Calculated properties

hexagonal ScZr5 [P-62m, No. 189] by LAK -> D(E) averaged from about 0.2 eV below to about 0.2 eV above EF 0.675 states/eV per atom
monoclinic Ba4PIBr4 [Cm, No. 8] by LDA (remark: doubtful: it includes the strain energy of another functional's geometry) -> alloy formation enthalpy from the C2/m parent compounds Ba4PI5 and Ba4PBr5 4.044 meV per atom
PdAl2 [Fm-3m] by HSE (remark: doubtful: it includes the strain energy of another functional's geometry) -> formation energy -0.72 eV per atom
tetragonal AgBGeO4 [I-4, No. 82] by GGA-PBEsol -> formation energy -1.55 eV per atom
tetragonal PbTiO3, +1% [100] uniaxial strain by evGW0@r²SCAN -> calculated smallest direct gap 3.980 eV
Sc4InN5 [Immm] by r²SCAN -> mean atomic volume 11.6 Å3/atom
trigonal Sc2InN3 [P-3m1, No. 164] by PBE0 -> calculated smallest direct gap 4.064 eV
CaAgCuSi2 [I-4m2], at 3 GPa by r²SCAN+SOC -> mean atomic volume 17.0 Å3/atom
ZrTiTe4 [P2/m] by HSEsol -> calculated bandgap energy 0.00 eV
tetragonal TiPt6Pd [P4/mmm, No. 123], external pressure of 5 GPa by HSE (remark: without LO-TO splitting) -> highest optical phonon frequency at Γ 213 cm^-1
cubic InNbF6 [Fm-3m, No. 225] by evGW0@PBEsol -> calculated smallest direct gap 8.128 eV
rock-salt SnSb [Fm-3m] by vdW-DF2 -> calculated bandgap energy 0.00 eV [lab value: SnSb (alloy, R-3m): band gap 0 eV (metallic, no gap)]
orthorhombic CuSb2 [Pnnm, No. 58] by PET-OMAD-S (machine-learned potential) -> formation energy 0.06 eV per atom
orthorhombic Ca2AsF [Pmmn, No. 59] by WC -> formation energy -2.35 eV per atom
tetragonal Sc2RuIn [P4/mmm, No. 123] by BLYP -> formation energy -0.62 eV per atom
tetragonal Zr2Rh2AsP [P-4m2, No. 115] by r²SCANh (remark: doubtful: it includes the strain energy of another functional's geometry) -> alloy formation enthalpy from the F-43m parent compounds ZrRhAs and ZrRhP 4.491 meV per atom